[MACE-MPA-0 (machine-learned potential)] MgZn3S2Se2 (R-3m), with the lattice vectors of MgCd3S2Se2: lowest optical phonon at the zone centre (negative if imaginary) = -102.8 cm⁻¹
[HISS] MgAg2TiSe4 (I-4): calculated band gap = 2.51 eV
[OFR2] MgLa2Ag (Fm-3m): formation energy = -0.12 eV/atom
[HSE03] SrPt2GeAl (I-4m2): density of states within about 0.2 eV of the Fermi level = 0.431 states/eV per atom, shear modulus (Hill average) = 27.69 GPa, Young's modulus (Hill average) = 75.74 GPa, elastic constant C11 = 132.2 GPa, elastic constant C12 = 64.86 GPa, elastic constant C13 = 84.64 GPa
[DFT (PBEsol)] Zr4CdGa (I422), -2% [110] uniaxial strain: density of states within about 0.2 eV of the Fermi level = 1.122 states/eV per atom, energy relative to the unstrained cell = 2.689 meV/atom, uniaxial stress, positive in tension = -1.512 GPa
[Stillinger-Weber (force field)] Hg4Se3S (Amm2), -4.5% [010] uniaxial strain: lowest optical phonon at the zone centre (negative if imaginary) = 13.51 cm⁻¹
[HSE06 hybrid DFT] SrGaP (P4/nmm), with the lattice vectors of SrSnP: calculated band gap = 0.00 eV
[r2SCAN meta-GGA] Hf2Ge (I4/mcm), -3% biaxial strain in the (001) plane, other dimensions held: calculated band gap = 0.00 eV; vs experiment: unstrained Hf2Ge (I4/mcm): band gap 0 eV (metallic, no gap)
[r2SCAN meta-GGA] GaGe2Sb (I-42d) (remark: without LO-TO splitting): highest zone-center phonon frequency = 276 cm-1
[r2SCAN meta-GGA] Zr5Co (P4/mmm), [100]–[001] shear strain: +1.5%: lowest optical phonon at the zone centre (negative if imaginary) = 56.89 cm⁻¹
[PET-OMat-S (machine-learned potential)] CuHg2GaTeS3 (P1): volume = 24.9 Å³/atom
[HSE06 hybrid DFT] Ca2Al2S5 (Ima2): bulk modulus = 67 GPa
[MACE-MPA-0 (machine-learned potential)] MnCuAl (P4/nmm): bulk modulus = 153 GPa
[DFT-LDA] BaIrTe (P-6m2): volume = 26.9 Å³/atom
[DFT (PBEsol)] MgHgZn2Se4 (P-4m2), ε_biax = -4.5% in the (001) plane, all other strains zero (remark: without LO-TO splitting): highest zone-center phonon frequency = 360 cm-1
[r2SCAN meta-GGA] CsRbLi2Zn2O4 (C222), +1% [001] uniaxial strain: static dielectric constant = 13.2